First-principles data

Within CHGNet 0.3.0+D3(BJ) (machine-learned potential), In3AlAs4 in R3m (-1.5% biaxial strain in the (0001) plane) is found to have a strain-induced change in total energy of 1.063 meV per atom and an avg. in-plane stress (+ = tension) of -0.442 GPa. WMoSe4 in P-3m1 (+1.5% isotropic strain within the (0001) plane) was studied in PBE0@PBE, where its computed energy band gap equals 1.82 eV. When Mo0.5W0.5Se2 (monolayer, P63/mmc) is measured, the optical gap is 1.63 eV (monolayer, 12 K, photoluminescence). Within GGA-PBEsol, Zr10Sn7 in P-31m is found to have a D(E) averaged from about 0.4 eV below to about 0.4 eV above E_F of 0.658 states/eV per atom. Within MACE-MPA-0 (machine-learned potential), ilmenite sodium metaniobate is found to have a K_0 of 68 GPa. When NaNbO3 (Pbcm) is measured, the bulk modulus is 157.5 GPa (298 K). w-boron nitride in P63mc was studied in DFT-LDA (remark: without LO-TO splitting), where its highest-frequency Γ mode without LO–TO splitting equals 1134 cm-1. In experiments on BN (hexagonal, AA' stacking, P63/mmc), the highest zone-centre phonon is 1366 cm⁻¹ (Raman spectroscopy). Within DFT-LDA, IrMn in P4/mmm (+2.4% isotropic strain within the (001) plane) is found to have a computed energy band gap of 0.00 eV. Within MACE-MPA-0 (machine-learned potential), TlInI2 in P4/mmm (remark: without LO-TO splitting) is found to have a highest-frequency Γ mode without LO–TO splitting of 87 cm-1. VWO4 in Pmn21 (with the lattice vectors of NbWO4) was studied in GGA-PBE, where its mean nearest-neighbour distance equals 1.940 Å and its average distance from the V site to its 6 nearest neighbors equals 2.047 Å. LaNiBN in P4/nmm (+0.8% biaxial strain in the (110) plane) was studied in GGA-PBEsol, where its a equals 3.709 Å, its cell length c equals 7.428 Å, its crystallographic density D_x equals 7.230 g/cm³, its mean nearest-neighbour distance equals 1.888 Å, its minimum first-shell distance around Ni equals 2.132 Å and its maximum first-shell bond length around nickel equals 2.132 Å. As measured, unstrained LaNiBN (tetragonal, P4/nmm) has a = 3.72 Å. Within r2SCAN+rVV10, Sb2Se2Te in R-3m (-1% isotropic strain within the (0001) plane) is found to have a strain-induced change in total energy of 1.655 meV per atom and an avg. in-plane stress (+ = tension) of -0.909 GPa. K2ZrWO6 in P4/mmm (at a pressure of 12 GPa) was studied in GGA-PBEsol, where its D(E) averaged from about 0.2 eV below to about 0.2 eV above E_F equals 0.109 states/eV per atom. ZnCd3Se2Te2 in P3m1 was studied in PBE+D3 (remark: doubtful: it includes the strain energy of another functional's geometry), where its ΔE_f equals -0.48 eV atom⁻¹. titanium orthosilicate in Pnc2 (-3% isotropic strain within the (001) plane) was studied in RPBE, where its computed smallest direct gap equals 2.811 eV. Within DFT-LDA, TiO2 in P3121 is found to have a ΔE_f of -3.23 eV atom⁻¹. When TiO2 (phase not stated) is measured, the formation enthalpy is -944.7 kJ/mol (298 K). SrMg in Pm-3m (at 1 GPa) was studied in GGA-PBE (remark: without LO-TO splitting), where its highest-frequency Γ mode without LO–TO splitting equals 176 cm-1. Within GGA-PBEsol, Ga3V3N8 in P-6 (-0.8% uniaxial strain along [11-20]) is found to have a cell length c of 3.139 Å, a crystallographic density D_x of 4.388 g/cm³, a mean nearest-neighbour distance of 1.788 Å, a minimum first-shell distance around V of 1.730 Å, a maximum first-shell bond length around vanadium of 1.865 Å and an average strain perpendicular to the loading direction of 0.295 %. Within r²SCAN, CuGaSiO4 in I212121 (at 3 GPa) is found to have an a of 6.889 Å, a lattice parameter b of 6.768 Å, a cell length c of 6.638 Å, a crystallographic density D_x of 4.836 g/cm³, a mean nearest-neighbour distance of 1.711 Å and an average distance from the Ga site to its 4 nearest neighbors of 1.853 Å. HfZrS4 in P-3m1 (+4.5% isotropic strain within the (0001) plane) was studied in PBE+D3(BJ) (remark: without LO-TO splitting), where its highest-frequency Γ mode without LO–TO splitting equals 311 cm-1. Within DFT-LDA, Ba3W2O9 in R-3c is found to have an a of 9.988 Å, a cell length c of 13.66 Å, a crystallographic density D_x of 7.795 g/cm³ and a mean nearest-neighbour distance of 2.073 Å. When it is measured, a = 10.13, c = 13.96 Å (diffraction). SnPtS4 in P2/m ((001)-plane biaxial strain: +2%, cell clamped out of plane) was studied in PBE+D3(BJ), where its computed energy band gap equals 0.80 eV. Ho3Fe6Sn5 in Immm was studied in GGA-PBE, where its ΔE_f equals -0.28 eV atom⁻¹. An isolated sheet of germanium(II) selenide was studied in GGA-PBE, where its ionization potential equals 4.52 eV. Within PBE0, tetragonal strontium magnesium tungstate (-3% isotropic strain within the (001) plane) is found to have a computed smallest direct gap of 5.338 eV. As measured, unstrained Sr2MgWO6 (I4/m) has an optical gap of 3.6 eV (at room temperature, from the onset of optical absorption). Within GGA-PBEsol, Sr2HfSnO6 in P4/m (at a pressure of 4 GPa) is found to have an a of 5.640 Å, a cell length c of 4.114 Å, a crystallographic density D_x of 7.214 g/cm³, a mean nearest-neighbour distance of 2.150 Å, a minimum first-shell distance around Sr of 2.581 Å and a maximum first-shell bond length around strontium of 2.820 Å. Hf3NbC4 in Pm-3m (at 8 GPa) was studied in PET-MAD-S 1.6 (machine-learned potential), where its atomic volume equals 11.7 Å3/atom. fcc Ir in Fm-3m was studied in r²SCAN (remark: doubtful), where its atomic volume equals 14.3 Å3/atom. As measured, Ir (Fm-3m) has a volume of 14.15 Å³/atom (diffraction). Within DFT-LDA, fcc titanium is found to have an atomic volume of 16.0 Å3/atom. As measured, Ti (P63/mmc) has a volume of 17.66 Å³/atom (diffraction). Cd2SeTe in Cm (+2% isotropic strain within the (001) plane) was studied in PET-OMAD-S (machine-learned potential), where its strain-induced change in total energy equals 5.631 meV per atom and its avg. in-plane stress (+ = tension) equals 1.427 GPa. Within GGA-PBEsol, BeCdSeTe in P3m1 (remark: without LO-TO splitting) is found to have a highest-frequency Γ mode without LO–TO splitting of 502 cm-1. Within GGA-PBEsol, Zr2TiSiO8 in Cmmm (under uniaxial strain of -3% in the [100] direction, other dimensions fixed) is found to have a hole conductivity effective mass (directional harmonic mean) of 1.876 m0. Pb2ZrTiO6 in Amm2 was studied in MACE-MPA-0 (machine-learned potential) (remark: doubtful: it relaxed to a cell whose proportions differ from the given one's by over 8%), where its atomic volume equals 14.9 Å3/atom. Within GGA-PBE, Ga5AlP3Sb3 in P3m1 is found to have an a of 4.132 Å, a cell length c of 20.49 Å, a crystallographic density D_x of 4.571 g/cm³ and a mean nearest-neighbour distance of 2.481 Å.